Sc2Hf3TiN6 (C2/m); r2SCAN meta-GGA (remark: metallic, and in good metals electrons carry most of the heat); B/G: 1.36; longitudinal acoustic velocity: 7.27 km s⁻¹; S-wave velocity V_S: 4.43 km s⁻¹; Debye-averaged speed of sound: 4.89 km s⁻¹; Debye temperature θ_D: 651 K; theoretical minimum κ_L: 1.8 W/mK
LaFeIrO6 (P312, No. 149); r2SCAN+U; B/G: 2.87; longitudinal acoustic velocity: 5.54 km s⁻¹; S-wave velocity V_S: 2.70 km s⁻¹; Debye-averaged speed of sound: 3.03 km s⁻¹; Debye temperature θ_D: 380 K; theoretical minimum κ_L: 1.1 W/mK
GeVTe6 (C2/m); r2SCAN+rVV10; B/G: 1.61; longitudinal acoustic velocity: 2.71 km s⁻¹; S-wave velocity V_S: 1.58 km s⁻¹; Debye-averaged speed of sound: 1.75 km s⁻¹; Debye temperature θ_D: 169 K; theoretical minimum κ_L: 0.34 W/mK
ScCoBN (P4/nmm, No. 129); r2SCAN meta-GGA (remark: metallic, and in good metals electrons carry most of the heat); B/G: 1.81; longitudinal acoustic velocity: 8.57 km s⁻¹; S-wave velocity V_S: 4.83 km s⁻¹; Debye-averaged speed of sound: 5.37 km s⁻¹; Debye temperature θ_D: 744 K; theoretical minimum κ_L: 2.2 W/mK
C5H10N3O4P (P-1); r2SCAN+rVV10; B/G: 2.86; longitudinal acoustic velocity: 4.06 km s⁻¹; S-wave velocity V_S: 1.99 km s⁻¹; Debye-averaged speed of sound: 2.23 km s⁻¹; Debye temperature θ_D: 321 K; theoretical minimum κ_L: 1.0 W/mK
KCuNpS3 (Cmcm, No. 63); r2SCAN meta-GGA; B/G: 1.77; longitudinal acoustic velocity: 3.55 km s⁻¹; S-wave velocity V_S: 2.01 km s⁻¹; Debye-averaged speed of sound: 2.24 km s⁻¹; Debye temperature θ_D: 232 K; theoretical minimum κ_L: 0.51 W/mK
NiGe (C2/m); r2SCAN meta-GGA (remark: metallic, and in good metals electrons carry most of the heat); B/G: 2.25; longitudinal acoustic velocity: 5.41 km s⁻¹; S-wave velocity V_S: 2.86 km s⁻¹; Debye-averaged speed of sound: 3.20 km s⁻¹; Debye temperature θ_D: 402 K; theoretical minimum κ_L: 1.1 W/mK
CaFe4Sn6 (I-42m, No. 121); r2SCAN meta-GGA (remark: metallic, and in good metals electrons carry most of the heat); B/G: 1.74; longitudinal acoustic velocity: 3.97 km s⁻¹; S-wave velocity V_S: 2.27 km s⁻¹; Debye-averaged speed of sound: 2.52 km s⁻¹; Debye temperature θ_D: 274 K; theoretical minimum κ_L: 0.63 W/mK
SrYMg4 (F-43m, No. 216); r2SCAN meta-GGA (remark: metallic, and in good metals electrons carry most of the heat); B/G: 1.56; longitudinal acoustic velocity: 4.95 km s⁻¹; S-wave velocity V_S: 2.91 km s⁻¹; Debye-averaged speed of sound: 3.22 km s⁻¹; Debye temperature θ_D: 315 K; theoretical minimum κ_L: 0.64 W/mK
La2Ir4Sn3Ge (P-4m2, No. 115); r2SCAN meta-GGA (remark: metallic, and in good metals electrons carry most of the heat); B/G: 3.63; longitudinal acoustic velocity: 4.09 km s⁻¹; S-wave velocity V_S: 1.83 km s⁻¹; Debye-averaged speed of sound: 2.07 km s⁻¹; Debye temperature θ_D: 222 K; theoretical minimum κ_L: 0.56 W/mK
Ba2CuGa (R3m, No. 160); r2SCAN+rVV10 (remark: metallic, and in good metals electrons carry most of the heat); B/G: 2.75; longitudinal acoustic velocity: 2.20 km s⁻¹; S-wave velocity V_S: 1.09 km s⁻¹; Debye-averaged speed of sound: 1.22 km s⁻¹; Debye temperature θ_D: 109 K; theoretical minimum κ_L: 0.22 W/mK
Al2CTe (I-42d, No. 122); r2SCAN meta-GGA; B/G: 1.61; longitudinal acoustic velocity: 6.38 km s⁻¹; S-wave velocity V_S: 3.72 km s⁻¹; Debye-averaged speed of sound: 4.12 km s⁻¹; Debye temperature θ_D: 463 K; theoretical minimum κ_L: 1.1 W/mK
NbFe5 (F-43m, No. 216); r2SCAN meta-GGA (remark: metallic, and in good metals electrons carry most of the heat); B/G: 1.73; longitudinal acoustic velocity: 6.16 km s⁻¹; S-wave velocity V_S: 3.52 km s⁻¹; Debye-averaged speed of sound: 3.91 km s⁻¹; Debye temperature θ_D: 497 K; theoretical minimum κ_L: 1.3 W/mK
LaRhPN (P4/nmm); r2SCAN meta-GGA (remark: metallic, and in good metals electrons carry most of the heat); B/G: 1.95; longitudinal acoustic velocity: 6.11 km s⁻¹; S-wave velocity V_S: 3.37 km s⁻¹; Debye-averaged speed of sound: 3.76 km s⁻¹; Debye temperature θ_D: 446 K; theoretical minimum κ_L: 1.1 W/mK
La3Rh4Sn13 (Pm-3n); r2SCAN meta-GGA (remark: metallic, and in good metals electrons carry most of the heat); B/G: 1.77; longitudinal acoustic velocity: 4.35 km s⁻¹; S-wave velocity V_S: 2.47 km s⁻¹; Debye-averaged speed of sound: 2.74 km s⁻¹; Debye temperature θ_D: 285 K; theoretical minimum κ_L: 0.63 W/mK [measured: Debye temperature = 234 K (cubic skutterudite-related (Remeika phase), ceramic, calorimetric, specific heat)]
CrPt2 (I4/mmm); r2SCAN meta-GGA (remark: metallic, and in good metals electrons carry most of the heat); B/G: 2.04; longitudinal acoustic velocity: 4.67 km s⁻¹; S-wave velocity V_S: 2.54 km s⁻¹; Debye-averaged speed of sound: 2.84 km s⁻¹; Debye temperature θ_D: 346 K; theoretical minimum κ_L: 0.91 W/mK